First-principles data

LiNa2SbO4 in P-6m2 by SevenNet-0 (machine-learned potential) => V/N 13.5 Å³/atom
Ni3IrGeSi3 in Pm by MACE-MPA-0 (machine-learned potential) => incompressibility 162 GPa
Ti4C3N in R-3m, under biaxial strain of -3% in the (0001) plane by GGA-PBE => perpendicular strain ε_⊥ along the (0001) normal 1.578 %
Cu2S in Fm-3m by GGA-PBEsol (remark: doubtful) => incompressibility 113 GPa
Bi4MnCrEu2 in Imm2 by r²SCAN => V/N 28.5 Å³/atom
PtNi in R-3m, under biaxial strain of +1% in the (0001) plane by GGA-PBE => cell length a 2.741 angstrom, cell parameter along the c axis 12.66 angstrom, theoretical density 15.35 g/cm^3, ⟨d_NN⟩ 2.638 angstrom, min. Ni–1NN distance 2.638 angstrom, maximum first-shell bond length around nickel 2.741 angstrom
Ge2TeSe, sheet, +2% uniaxial strain along a shortest lattice vector, other dimensions held by HSE06@PBE (remark: doubtful: the k-points may have missed a band edge, or a crossing of bands) => conduction band minimum below the vacuum level 3.44 eV
Li2IrO3 in C2/m, +3% uniaxial strain along [001] by HSE06@PBE => net magnetization 0.17 μB/atom
VMnO4 in P21/c by WC => density of states within about 0.4 eV of the Fermi energy 0.343 states/eV per atom, spin polarisation in the vicinity of the Fermi level 55.92 %, maximum local spin moment 3.017 μ_B
Sn2ZnCuO6 in R3 by SevenNet-l3i5 (machine-learned potential) => V/N 11.8 Å³/atom
cubic Mg2Ge, at 1.5 GPa by GGA-PBE (remark: doubtful: the gap is so narrow that the bands may be crossed or inverted) => theoretical bandgap 0.14 eV; vs lab value: Mg2Ge (Fm-3m) at ambient pressure: band gap = 0.57 eV (optical indirect gap)
TiWSe4 in P-6m2 by GFN1-xTB (tight binding) => density of states within about 0.2 eV of the Fermi energy 0.316 states/eV per atom
beta-Mn2V2O7 in C2/m by SevenNet-0 (machine-learned potential) => V/N 13.4 Å³/atom; vs lab value: volume = 12.85 Å³/atom (diffraction)
TiHfSn2O6 in I4mm by r²SCAN => lowest optical phonon frequency at Γ (imaginary shown as negative) -75.97 cm-1
CuPt-ordered GaInP2, under biaxial strain of +2% in the (0001) plane by GGA-PBE => perpendicular strain ε_⊥ along the (0001) normal -0.941 %
Ga3N2P in P63mc, at 1.5 GPa by AM05 => density of states within about 0.4 eV of the Fermi energy 0.063 states/eV per atom
Al4N3F3 in C2 by GGA-PBEsol => conduction-band effective mass 0.34 m_e
AlAgTe2 in I-42d by SevenNet-l3i5+D3(BJ) (machine-learned potential) => V/N 30.1 Å³/atom; vs lab value: volume = 29.31 Å³/atom (diffraction)
CuBiSCl2 in Cmcm by r²SCAN (remark: doubtful) => m_h* (harmonic average over directions) 1.192 m_e
rhombohedral perovskite GaLaO3, -0.75% [0001] uniaxial strain by LDA => conduction-band effective mass 0.48 m_e
MoW3S4Te4 in Pm, +2% [010] uniaxial strain by PBE+D3(BJ) => density of states within about 0.4 eV of the Fermi energy 0.322 states/eV per atom, E_strain 3.779 meV atom⁻¹, uniaxial stress σ (positive in tension) 2.752 GPa
HfSSe in P2/m, under biaxial strain of +2.25% in the (100) plane by LDA (VWN) => theoretical direct band gap 0.552 eV
2H-WSe2 in P63/mmc by GFN1-xTB (tight binding) => V/N 18.9 Å³/atom; vs lab value: volume = 20.15 Å³/atom (diffraction)
B35 FeGe, (0001)-layered antiferromagnetic order by GGA-PBE => V/N 14.4 Å³/atom; vs lab value: FeGe (P213): volume = 12.89 Å³/atom (diffraction)
Ga2AlIn3P6 in P31m, (0001) in-plane biaxial strain of +2%, no out-of-plane cell relaxation by GGA-PBEsol (remark: doubtful) => low-frequency dielectric constant 13.2
Sn2PbBaO6 in P4/mmm, +0.5% [100] uniaxial strain by GGA-PBEsol => theoretical direct band gap 1.778 eV
Hf2CaBaO6 in P4/mmm by SevenNet-0 (machine-learned potential) => incompressibility 164 GPa
6R-CaSi2 by GGA-PBEsol => V/N 21.3 Å³/atom; vs lab value: CaSi2 (P-3m1): volume = 22.25 Å³/atom (diffraction)
La4TeS3O4 in Cm, under biaxial strain of +1% in the (100) plane by GGA-PBE => cell length a 5.994 angstrom, b lattice parameter 13.72 angstrom, cell parameter along the c axis 6.122 angstrom, theoretical density 5.562 g/cm^3, ⟨d_NN⟩ 2.361 angstrom, min. S–1NN distance 2.146 angstrom
Ge4S2SeTe in Pm, +1% uniaxial strain along [100] by r²SCAN => theoretical bandgap 0.76 eV
Ni2SeS in P-6m2 by RPBE (remark: doubtful: the average over energy may be far from the value at the Fermi level itself, and can even change the other way) => density of states within about 0.2 eV of the Fermi energy 0.697 states/eV per atom
CuIr in P4/mmm by GGA-PBE (remark: without LO-TO splitting) => highest Γ-point phonon frequency 238 cm-1